DFT results

According to r²SCAN+rVV10, 1T-tantalum disulfide has a volume of 19.5 A^3/atom. In the lab, TaS2 (Fmm2) shows a volume of 35.06 Å³/atom (diffraction).
At the SevenNet-0 (machine-learned potential) level, Sr2ScS3F (I4mm) (at 1.5 GPa) shows a volume of 24.0 A^3/atom.
At the EAM (force field) level, CoPt2Cu2 (R3m) (+3% uniaxial strain along [11-20]) shows a volume of 12.7 A^3/atom.
At the PBE+D3(BJ) level, Bi2SSeTe (R3m) (R3m configuration, 100% heteroatomic pairs) shows a volume of 28.8 A^3/atom.
At the DFT (PBE) level, Hf2TiMoN4 (P4mm) (at 9 GPa) shows a volume of 10.6 A^3/atom.
At the rSCAN level, Pb2BiTaO6 (Amm2) shows a volume of 16.7 A^3/atom.
At the SevenNet-l3i5 (machine-learned potential) level, ilmenite (TiFeO3) shows a volume of 10.9 A^3/atom. As measured, it has a volume of 10.53 Å³/atom (diffraction).
According to PET-OMat-S (machine-learned potential), CdInAlO4 (Imma) (-2.4% biaxial strain in the (001) plane) has a volume of 12.3 A^3/atom.
According to SevenNet-l3i5 (machine-learned potential), Mg14SiPb (Amm2) has a volume of 22.7 A^3/atom.
According to vdW-DF-cx, In2GaAlSb4 (P-4m2) has a volume of 32.5 A^3/atom.
According to DFT (r2SCAN), Ba2YCu3O8 (P4/mmm) (-1% biaxial strain in the (001) plane) has a volume of 12.2 A^3/atom.
At the DFT (PBEsol) level, Ni4SiGe3 (Pm) ((100) plane strained biaxially by -2.4%) shows a volume of 12.5 A^3/atom.
At the DFT (PBE) level, Y2PdInSi4 (P4/mmm) shows a volume of 18.8 A^3/atom.
At the SevenNet-0 (machine-learned potential) level, scandium aluminate (R3) (R3 configuration, 50% heteroatomic pairs) shows a volume of 10.3 A^3/atom. In experiments on ScAlO3 (Pnma), the volume is 9.30 Å³/atom (283 K, diffraction).
According to WC, rock-salt CaO (Fm-3m) (+1% biaxial strain in the (001) plane) has a volume of 13.8 A^3/atom. When unstrained CaO (Fm-3m) is measured, the volume is 13.91 Å³/atom (diffraction).
At the DFT (PBE) level, Pb2TiMnO6 (P4/mmm) ((001) plane strained biaxially by -1%) shows a volume of 11.9 A^3/atom.
According to DFT (PBE), niobium carbide (P63/mmc) has a volume of 13.2 A^3/atom. Experiment gives NbC (Fm-3m) a volume of 11.16 Å³/atom (diffraction).
At the MACE-MPA-0 (machine-learned potential) level, Lu4Ti3O12 (R-3) (at 16 GPa) shows a volume of 10.2 A^3/atom.
According to DFT (PBEsol), alpha-rhodium(III) oxide ((10-10) plane strained biaxially by +1.5%) has a volume of 10.7 A^3/atom.
At the RPBE level, SnGe3 (P-3m1) ((0001) plane strained biaxially by -1.6%) shows a volume of 26.9 A^3/atom.
According to DFT (r2SCAN), YNbCS (R3m) (at 1.5 GPa) has a volume of 15.8 A^3/atom.
According to DFT (PBEsol), LaCeH6 (R-3m) has a volume of 10.0 A^3/atom.
According to DFT (PBEsol), CuNi3 (Pm-3m) (at 2 GPa) has a volume of 10.5 A^3/atom.
According to DFT (r2SCAN), Co3Ni2Si10 (R-3m) (ε_[1-100] = -3%, uniaxial) has a volume of 12.5 A^3/atom.